{"compound": "ordered Ge0.25Si0.75O2", "space_group": "P3", "system": "(0001) in-plane biaxial strain of +2.4%", "method": "AM05", "volume [Å³ per atom]": 16.5}
{"compound": "ordered K1.5Na0.5SO4", "space_group": "P-3m1", "method": "DFT (PBEsol)", "remark": "without LO-TO splitting", "highest zone-center phonon [cm⁻¹]": 1159}
{"compound": "SiO2 (silicon(IV) oxide)", "space_group": "P6522", "system": "uniaxially strained by +0.75% along [0001]", "method": "non-SCC DFTB (tight binding)", "volume [Å³ per atom]": 17.3, "experimental value": "unstrained SiO2 (P3121): volume 12.58 Å³/atom (diffraction)"}
{"compound": "W3S5Te", "system": "sheet", "method": "r2SCAN+rVV10", "hole mass (harmonic mean over directions) [m_e]": 0.456}
{"compound": "Sn3Ge5", "space_group": "Cm", "method": "DFT (PBE)", "computed band gap [eV]": 0.00}
{"compound": "VP3O9", "space_group": "Cc", "method": "PBE+U", "largest spin moment on one atom [μB]": 1.890}
{"compound": "PrFeS3", "space_group": "Pm-3m", "method": "r2SCAN meta-GGA", "density of states within about 0.2 eV of the Fermi level [states/eV per atom]": 1.990, "spin polarisation near the Fermi level [%]": 57.87, "largest spin moment on one atom [μB]": 2.791}
{"compound": "ordered In0.5Ga0.5S", "space_group": "R3m", "system": "at the lattice parameters of InGaSe2", "method": "PBE+D3(BJ)", "bulk modulus [GPa]": 12}